{"compound": "Al5Pd", "space_group": "I4/mcm", "method": "HSE06 hybrid DFT", "cell volume per atom [Å^3/atom]": 17}
{"compound": "Al2MoFe3", "space_group": "P3m1", "method": "r2SCAN meta-GGA", "D_calc [g/cm3]": 6.668, "mean nearest-neighbour distance [Å]": 2.515, "a-axis lattice constant [Å]": 4.160, "c-axis length [Å]": 5.274, "average distance from Fe to its 14 nearest neighbors [Å]": 2.757, "average distance from Mo to its 14 nearest neighbors [Å]": 2.767}
{"compound": "ZnCu3O4", "space_group": "P-43m", "method": "r2SCAN meta-GGA", "K0 [GPa]": 154}
{"compound": "Ba2H3Cl", "space_group": "P-3m1", "method": "HSE06+BSE", "refractive index at 589 nm including excitonic effects": 2.232}
{"compound": "MnFeF6", "space_group": "R-3", "method": "GGA-PBEsol", "remark": "not the ground state", "stiffness matrix element C13 [GPa]": 7.47, "stiffness matrix element C33 [GPa]": 75.84, "stiffness matrix element C44 [GPa]": 20.08, "highest spin magnetic moment among all atomic sites [μB]": 3.630, "isotropic Poisson ratio (VRH)": -0.069, "vL (polycrystal) [km s⁻¹]": 3.694}
{"compound": "HoCo3B2", "space_group": "P6/mmm", "method": "GGA-PBEsol", "cell volume per atom [Å^3/atom]": 10, "measured": "volume 10.99 Å³/atom (diffraction)"}
{"compound": "In2Ni", "space_group": "Fm-3m", "method": "MS1", "calculated Eg [eV]": 0.0}
{"compound": "GaAlO3", "space_group": "R3c", "method": "PET-OMat-S (machine-learned potential)", "lattice thermal conductivity at 300 K, averaged over x, y and z [W m⁻¹ K⁻¹]": 13.31, "lattice contribution to the thermal conductivity normal to the c axis at 300 K [W m⁻¹ K⁻¹]": 12.34, "lattice thermal conductivity κL along c at 300 K [W m⁻¹ K⁻¹]": 15.25, "κl,avg (300 K, no isotope scattering) [W m⁻¹ K⁻¹]": 13.41}
{"compound": "MoW4C4", "space_group": "I4/m", "method": "r2SCAN meta-GGA", "DOS within ~0.2 eV of EF [states/eV per atom]": 0.546}
{"compound": "AuNa4IBrCl", "space_group": "P2/m", "method": "HSE06 hybrid DFT", "remark": "doubtful: it includes the strain energy of another functional's geometry", "energy relative to the composition-weighted average of Na4AuBr2Cl and Na4AuI2Cl in their P2/m forms [meV atom⁻¹]": -2.534}
{"compound": "w-boron nitride", "space_group": "P6_3mc", "method": "r2SCAN+D4", "calculated lowest direct bandgap [eV]": 9.026, "measured": "BN (hexagonal (layered), P63/mmc): smallest direct gap 6.42 eV (film, 300 K, photocurrent excitation spectroscopy)"}
{"compound": "Al3NP2", "space_group": "P3m1", "system": "-3% biaxial strain in the (0001) plane", "method": "HSE06 hybrid DFT", "calculated Eg [eV]": 0.7}
{"compound": "ordered Cs0.5Rb0.5LiZnO2", "space_group": "C222", "system": "-1% uniaxial strain along [001]", "method": "r2SCAN+D3(BJ)-ATM", "static εr": 12}
{"compound": "SnCuSc", "space_group": "P6_3mc", "method": "r2SCAN meta-GGA", "DOS within ~0.2 eV of EF [states/eV per atom]": 0.168}
{"compound": "ordered Sn0.25Si0.75O2", "space_group": "C2/m", "method": "r2SCAN meta-GGA", "remark": "without LO-TO splitting", "ω_max(Γ) [cm-1]": 902}
{"compound": "MoAlB4", "space_group": "P6/mmm", "method": "MACE-MPA-0 (machine-learned potential)", "remark": "without LO-TO splitting", "ω_max(Γ) [cm-1]": 843}